DFT results

PET-OMAD-S (machine-learned potential) predicts that AuRuSc2 [P4_2/mmc] has a V/N of 17 Å^3/atom.
LDA gives Nb5Ta4 [P-3m1] (remark: doubtful: it includes the strain energy of another functional's geometry) an E_f of 0.0 eV atom⁻¹.
r2SCAN gives tetragonal SrHfO3 [I4/mcm] (+1.5% uniaxial strain along [110], other dimensions held) (remark: doubtful: two programs disagree under PBEsol) a directionally averaged hole effective mass (harmonic mean) of 2.163 m0.
PBEsol predicts that ZrBi2Ag2O4Se2 [I4/mmm] (remark: doubtful) has an optical constant k at λ = 589 nm of 0.749.
HSE06 gives AuCu5Mg8Ge2 [C2/m] (at 8 GPa) an electronic density of states near the Fermi level (within about 0.4 eV) of 0.218 states/eV per atom.
r2SCAN predicts that Bi2Sc2Rb2S [I4/mmm] (remark: doubtful: it includes the strain energy of another functional's geometry) has an E_f of -1.2 eV atom⁻¹.
r2SCAN gives Sc4O3 [I4/mmm] an E_f of -2.7 eV atom⁻¹.
N12-SX predicts that ZnPbS2 [P4/mmm] has an electronic density of states near the Fermi level (within about 0.2 eV) of 0.132 states/eV per atom.
PBEsol predicts that LaPS [Pnma] has a V/N of 22 Å^3/atom.
r2SCAN gives Ti3HfY4O14 [R-3m] a length of lattice vector a of 7.202 angstrom, a c-axis lattice parameter of 17.66 angstrom, a theoretical density of 5.662 g/cm^3 and an average nearest-neighbor distance ⟨dNN⟩ of 2.031 angstrom.
r2SCAN predicts that SnZnNa2Se4 [I-42m] has a directionally averaged hole effective mass (harmonic mean) of 0.652 m0.
revTPSS gives Sn8AuPt3 [R-3] an electronic density of states near the Fermi level (within about 0.4 eV) of 0.492 states/eV per atom.
HSE06 predicts that Cu5Ti [F-43m] (+0.5% uniaxial strain along [110]) has a calculated energy band gap of 0.0 eV.
PBEsol+DMFT predicts that CrCdSi4O10 [P4/ncc] (on the lattice of MgCrSi4O10) has a maximum long-time d-shell magnetic moment in the paramagnetic phase of 3.885 μ_B and a largest instantaneous d-shell magnetic moment of 3.945 μ_B.
HSE06 gives La4SiO8 [C2/m] a calculated energy band gap of 4.3 eV.
HSE06 gives CoK5SeO2 [P4/mmm] a magnetic moment per atom of 0.2 μB per atom.
PET-OMat-S (machine-learned potential) gives MnCa2O3 [Immm] (+2.4% uniaxial strain along [010]) a V/N of 13 Å^3/atom.
MS-PBEl predicts that Ni2PtSi [I-4m2] has a calculated energy band gap of 0.0 eV.
r2SCAN predicts that SnZnCu2O4 [P-1] (P-1 order) (remark: doubtful) has a directionally averaged hole effective mass (harmonic mean) of 2.570 m0.
v2-sregTM gives VHgS2 [Pmc2_1] (spins alternating (100) planes) an electronic density of states near the Fermi level (within about 0.4 eV) of 0.386 states/eV per atom and a highest spin magnetic moment among all atomic sites of 0.683 μ_B.
PET-OMat-S (machine-learned potential) predicts that GaInNAs [Cm] has a lowest zone-center optical phonon frequency (negative if imaginary) of 49.06 cm⁻¹.
PBEsol predicts that H4Hg2N2BrCl [Pmm2] (+1.2% biaxial strain in the (001) plane) (remark: doubtful) has a directionally averaged hole effective mass (harmonic mean) of 1.023 m0.
MACE-MPA-0 (machine-learned potential) predicts that Bi2ZnCdLa2O2 [P-4m2] has an elastic stiffness coefficient c44 of 13.47 GPa and a ν (Hill average) of 0.340.
MVS predicts that V6GeSi [Pm-3] (at 6 GPa) has an electronic density of states near the Fermi level (within about 0.2 eV) of 1.338 states/eV per atom.
r2SCAN predicts that Sn2Pb9Si5 [R3m] has a V/N of 29 Å^3/atom.
PET-OMat-S (machine-learned potential) predicts that K2NiF4-type Ca2GeO4 (+0.75% biaxial strain in the (001) plane) has an energy difference ΔE with respect to the unstrained lattice of 0.900 meV atom⁻¹ and an average in-plane stress (tensile positive) of 1.572 GPa.
MACE-MPA-0 (machine-learned potential) predicts that NiCu2Ir5 [R-3m] has a lowest zone-center optical phonon frequency (negative if imaginary) of 30.05 cm⁻¹.
r2SCAN predicts that Hf2C [P-3m1] (on the lattice of Nb2C) has an electronic density of states near the Fermi level (within about 0.2 eV) of 0.472 states/eV per atom and an average Fermi velocity of 3.842 10⁵ m/s.
In experiments on Pt3V (Pm-3m), the saturation moment per atom is 0.025 μB (4.2 K, high-field magnetization to 150 kOe). LDA (VWN) predicts that Cu3Au-type Pt3V has a magnetic moment per atom of 0.3 μB per atom.
HSE06 gives K2CaSe2 [P-3m1] (+1.6% biaxial strain in the (10-10) plane, other dimensions held) a calculated direct band gap of 2.912 eV, an energy difference ΔE with respect to the unstrained lattice of 2.375 meV atom⁻¹ and an average in-plane stress (tensile positive) of 0.711 GPa.
SG4 predicts that CdZnFr2As2 [P-6m2] (+1.5% biaxial strain in the (0001) plane) has a V/N of 34 Å^3/atom.
LDA gives SnZrSi2O8 [I-4] (-3% biaxial strain in the (001) plane) a calculated direct band gap of 3.188 eV.